Computed values

Compound	System	observed	Functional	Remark	Ionization energy [eV]
γ-gallium(II) selenide	isolated sheet, N = 4 layers	GaSe (P-6m2): ionisation energy 5.4 eV (ultraviolet photoemission in ultrahigh vacuum)	PBE+D3(BJ)	doubtful	5.17